Compound	Space group	Case	Method	Remark	Result	measured
tetragonal lanthanum oxytelluride	I4/mmm	temperature: 300	r²SCAN+rVV10	-	share of the heat-carrying phonons' scattering that is by four-phonon collisions at 300 K by the Boltzmann equation in r2SCAN 12 %; free path beyond which half of the heat is carried at 300 K by the Boltzmann equation in r2SCAN 32.2 nm	-
cubic K2PtBr6	Fm-3m	-	HSE06	-	theoretical least direct gap 2.12 eV	-
monoclinic TlAlV2O8	C2/m	-	r²SCAN	without LO-TO splitting	highest zone-center phonon 973 cm⁻¹	-
antiperovskite Ca3PbN	-	-	phonons alone in PBEsol, at 300 K	-	mean free path of electrons at 300 K 4.2 nm	-
tetragonal Li2CuBSb2	P-4m2	-	r²SCAN	-	volume 16.5 Å³ per atom	-
rhombohedral SrB2H6	R-3	-	HSE06	-	theoretical band gap 5.36 eV	-
MoNi4	I4/m	-	r²SCAN, from the Fermi surface	-	mean plasma frequency 3.24 eV	-
Pb2BiI	I41/amd	no spin	r²SCAN+rVV10	-	formation energy -0.21 eV per atom	-
cubic Ba2CdGa	Fm-3m	-	LDA	-	magnetic moment 0.00 μB per atom	-
hexagonal Sc3Zr3CuPb2	P-62m	-	PBE	-	formation energy -0.21 eV per atom	-
SrHgO2	R-3m	-	r²SCAN	without LO-TO splitting	highest zone-center phonon 642 cm⁻¹	-
rhombohedral silver antimony telluride	R-3m	-	HSE06+D3	-	density 7.59 g/cm³; energy above competing phases 11 meV/atom	AgSbTe2 (Fm-3m): density 7.12 g/cm³ (composition may be Ag19Sb29Te52)
orthorhombic ZnBe2S3	Cmc21	-	strained cells' levels (r²SCAN, without spin-orbit coupling)	-	holes' deformation potential 2.1 eV	-
MoRuGe	Pnma	no spin	r²SCAN	-	formation energy -0.07 eV per atom	-
tetragonal Mn3Pt	P-4m2	-	r²SCAN	-	magnetic moment 0.00 μB per atom	-
Cs2TiS3	Cmcm	-	HSE06	-	theoretical least direct gap 2.28 eV	-
HgSb2S4	C2/m	-	r²SCAN	-	electronic permittivity 8.38; lowest optical vibration at Γ 12 cm⁻¹; highest vibration at Γ, with the longitudinal shift 373 cm⁻¹; total width of the hyperbolic ranges 253 cm⁻¹	-
trigonal Pb2Ru(CN)6	P-3	-	r²SCAN+rVV10	-	exfoliation energy 45.8 meV/Å²	-
hexagonal SrPtCd	P-62m	-	r²SCAN	-	phonon-limited resistivity at 300 K 14.4 μΩ cm	-
tetragonal Mg2SnS4	I4/mmm	-	LDA	-	formation energy -0.94 eV per atom	-
cubic sodium thiophosphate	I-43m	-	r²SCAN+rVV10	-	density 2.29 g/cm³; energy above competing phases 6 meV/atom; cohesive energy 3.46 eV/atom	density 2.2 g/cm³ (cubic, approximate value)
rhombohedral Th2Tc3Ga	R-3m	-	PBEsol	-	volume 18.7 Å³ per atom	-
orthorhombic Cs2ZnSiTe4	Imm2	-	r²SCAN+rVV10	-	density 4.56 g/cm³; energy above competing phases 19 meV/atom; cohesive energy 3.02 eV/atom	-
monoclinic NbNBr2	P21/m	-	r²SCAN+rVV10	-	magnetic moment 0.00 μB per atom	-
Ba3Rh4Ge4	I-43m	-	phonons alone in PBEsol, at 300 K	-	mean free path of electrons at 300 K 4.3 nm	-
tetragonal Mg3Au2	P4/mbm	-	r²SCAN	-	formation energy -0.53 eV per atom	-
rhombohedral Sn3SF4	R3	-	HSE06	-	theoretical band gap 2.80 eV	-
tetragonal sodium lanthanum oxide	I41/amd	-	r²SCAN	-	density 4.90 g/cm³; energy above competing phases -68 meV/atom; cohesive energy 5.56 eV/atom	-
orthorhombic NaOH·H2O	Pna21	-	r²SCAN	-	theoretical band gap 4.75 eV	-
hexagonal GaMo3Te3	P63/m	-	r²SCAN	-	volume 24.9 Å³ per atom	-
Pd3AgH	Pm-3m	-	r²SCAN	-	volume 12.9 Å³ per atom	-
rhombohedral MgScAlO4	R3m	-	r²SCAN	without LO-TO splitting	highest zone-center phonon 732 cm⁻¹	MgScAlO4 (alloy, R-3m): highest zone-centre phonon 840 cm⁻¹ (polarised Raman scattering)